DFT results

When monoclinic Bi₂O₂Se₃Sr₂ [C2/m] (at 6 GPa) is calculated with HSE06, the calculated smallest valence-to-conduction band gap at the same k-point is 1.668 eV.
We ran HSE06+D3 on triclinic C₅H₆N₂O₅ [P1̄] (at 6 GPa) and found that its calculated smallest valence-to-conduction band gap at the same k-point is 3.580 eV.
When orthorhombic Pb₃Se₃SnTe [Amm2] is calculated with CAM-B3LYP (remark: doubtful: the run may have ended in a false, metastable or unconverged electronic or spin state), the calculated smallest valence-to-conduction band gap at the same k-point is 0.599 eV.
We ran PBEsol on zinc-blende GeSi [F4̄3m] (+1% uniaxial strain along [001]) and found that its calculated smallest valence-to-conduction band gap at the same k-point is 1.564 eV.
When orthorhombic C₂N₂S₂Se [Pnma] (+2.4% biaxial strain in the (001) plane) is calculated with EV93, the calculated smallest valence-to-conduction band gap at the same k-point is 2.482 eV.
We ran HSE06 on orthorhombic As₈Ga₃In₅ [Pmm2] (Pmm2 order with 54% unlike pairs) and found that its calculated smallest valence-to-conduction band gap at the same k-point is 0.546 eV.
When monoclinic BiLuO₄ [P2₁/c] (-0.5% uniaxial strain along [001]) is calculated with PBE0, the calculated smallest valence-to-conduction band gap at the same k-point is 3.176 eV.
When N-Nb2O5 [C2/m] is calculated with HISS, the calculated smallest valence-to-conduction band gap at the same k-point is 4.341 eV and the harmonic mean of the directional hole effective masses is 9.225 mₑ. In experiments on Nb2O5 (orthorhombic, Pbam), the band gap is 3.5 eV.
We ran HSE06 on monoclinic Ge₅Se₁₂Sn [C2] and found that its calculated smallest valence-to-conduction band gap at the same k-point is 2.593 eV.
We ran HSE06 on rhombohedral Al₅GaInN₇ [R3m] and found that its calculated smallest valence-to-conduction band gap at the same k-point is 2.600 eV, its Hill shear modulus is 109.5 GPa, its polycrystalline Young's modulus (Hill) is 277.1 GPa, its single-crystal elastic constant C11 is 374.6 GPa, its single-crystal elastic constant C12 is 117.2 GPa and its single-crystal elastic constant C13 is 87.23 GPa.
When rhombohedral AuSTeY [R3̄m] (on the lattice of LaAuSTe) is calculated with HSE06+D3(BJ) (remark: doubtful), the calculated smallest valence-to-conduction band gap at the same k-point is 0.256 eV.
We ran HSE06+D3(BJ) on trigonal S₈Sn₃Ti [P3m1] (-2% uniaxial strain along [1-100]) and found that its calculated smallest valence-to-conduction band gap at the same k-point is 1.318 eV.
When Li3VO4 [I4/mmm] is calculated with TASK, the calculated smallest valence-to-conduction band gap at the same k-point is 0.665 eV. As measured, Li3VO4 (Pmn21) has an optical gap of 3.87 eV (single crystal, UV-visible transmission edge).
When chalcopyrite AgGaS₂ (+1% uniaxial strain along [100]) is calculated with HSE06, the calculated smallest valence-to-conduction band gap at the same k-point is 2.273 eV, the ΔE vs. the undeformed cell is 0.255 meV per atom and the uniaxial stress (tension positive) is 0.432 GPa. In the lab, unstrained AgGaS2 (chalcopyrite, I-42d) shows a band gap of 2.73 eV (300 K).
When MgMo5S8 [F-43m] (on the lattice of MgMo5Se8) is calculated with HSE06, the calculated smallest valence-to-conduction band gap at the same k-point is 0.834 eV.
When monoclinic BrI₃K₂ [C2/m] is calculated with HSE06, the calculated smallest valence-to-conduction band gap at the same k-point is 2.903 eV.
When monoclinic C₃H₆MoN₂O₆ [P2₁/m] (at 3 GPa) is calculated with DD-RSH-CAM, the calculated smallest valence-to-conduction band gap at the same k-point is 5.561 eV.
When monoclinic O₃PbRu [P2₁/m] is calculated with r2SCANh, the calculated smallest valence-to-conduction band gap at the same k-point is 1.224 eV.
When triclinic As₄S₄Si₃Sn [P1] is calculated with r2SCAN+D3(BJ), the calculated smallest valence-to-conduction band gap at the same k-point is 1.463 eV.
We ran TPSSh on β-O₃Te (-1.6% uniaxial strain along [0001]) and found that its calculated smallest valence-to-conduction band gap at the same k-point is 2.586 eV.
We ran HSE06 on monoclinic GeSe₃ [P2₁/m] (-0.8% biaxial strain in the (001) plane) (remark: doubtful) and found that its calculated smallest valence-to-conduction band gap at the same k-point is 0.512 eV.
When tetragonal BeF₄Li₂ [I4̄2m] is calculated with HSE06, the calculated smallest valence-to-conduction band gap at the same k-point is 10.40 eV.
We ran HSE06 on rhombohedral AlGaIn₅P₇ [R3m] (-2.4% biaxial strain in the (0001) plane) and found that its calculated smallest valence-to-conduction band gap at the same k-point is 1.592 eV.
We ran r2SCAN+D3(BJ) on monoclinic SSb₂Te₂ [Cm] and found that its calculated smallest valence-to-conduction band gap at the same k-point is 0.685 eV.
When orthorhombic BaLiSSe₂Y [Cmcm] (on the lattice of BaScLiSSe2) is calculated with rSCAN, the calculated smallest valence-to-conduction band gap at the same k-point is 2.005 eV.
When rhombohedral FLuS [R3̄m] (+2.25% shear strain between [0001] and [11-20]) is calculated with HSE06, the calculated smallest valence-to-conduction band gap at the same k-point is 4.296 eV and the harmonic mean of the directional hole effective masses is 0.536 mₑ.
When trigonal LiNaNb₂Se₄ [P3̄m1] is calculated with HSE06, the calculated smallest valence-to-conduction band gap at the same k-point is 1.729 eV.
We ran r2SCAN+D3(BJ) on triclinic C₈H₂₆Al₂N₄ [P1̄] (at 1.5 GPa) and found that its calculated smallest valence-to-conduction band gap at the same k-point is 4.263 eV.
We ran LDA on rhombohedral Mg₃MoO₆ [R3] and found that its calculated smallest valence-to-conduction band gap at the same k-point is 2.615 eV.
When TlVF8 [Amm2] (+1% uniaxial strain along [001]) is calculated with evGW0@r2SCAN, the calculated smallest valence-to-conduction band gap at the same k-point is 5.653 eV.
When rhombohedral Cd₃Pb₂S₃Se₂ [R3m] is calculated with HSE06, the calculated smallest valence-to-conduction band gap at the same k-point is 1.811 eV.
When cubic HfO₄Si [F4̄3m] (+2.4% uniaxial strain along [110], other dimensions held) is calculated with HSE06, the calculated smallest valence-to-conduction band gap at the same k-point is 6.222 eV.